DFT results

[HSE06] Cr3Os [Pm-3n]: calculated band gap = 0.00 eV; vs measured: band gap = 0 eV (A15, a metal, no gap)
[optB86b-vdW] InNiZrLi [P4/nmm, #129] (remark: doubtful: it includes the strain energy of another functional's geometry): configurational energy (F-43m ordering taken as zero) = 194.7 meV/atom
[PET-OMat-S (machine-learned potential)] Ni4Co2FeMn [Pmm2, #25]: arithmetic mean of the Voigt and Reuss shear moduli = 86.19 GPa, Hill-averaged Young's modulus = 222.2 GPa, polycrystalline Poisson's ratio ν (Hill average) = 0.289, polycrystalline longitudinal sound velocity = 5.793 km/s, shear sound speed (polycrystalline) = 3.155 km/s, θD from elastic constants = 469.6 K
[TASK] D019 GaFe3, -1% uniaxial strain along [0001]: calculated band gap = 0.00 eV
[PBEsol] NaLiZnS2 [P3m1], -0.75% biaxial strain in the (0001) plane: directionally averaged hole effective mass (harmonic mean) = 0.694 m_e, E_strained − E_unstrained = 0.738 meV/atom, mean in-plane stress σ∥ (positive = tensile) = -0.891 GPa
[rev-vdW-DF2] PBr5 [P4/nmm]: volume per atom = 31.4 A^3/atom; vs measured: PBr5 (Pbcm): volume = 32.83 Å³/atom (diffraction)
[PBEsol] CuZn7 [Fmmm, #69], -3% biaxial strain in the (010) plane (remark: doubtful: the k-mesh, or the interpolation on it, may be too coarse): average DOS within approximately ±0.2 eV of the Fermi level = 0.288 states/eV per atom
[LAK] CrTiP [P-62m, #189], +2.4% biaxial strain in the (0001) plane, other dimensions held: average DOS within approximately ±0.2 eV of the Fermi level = 0.514 states/eV per atom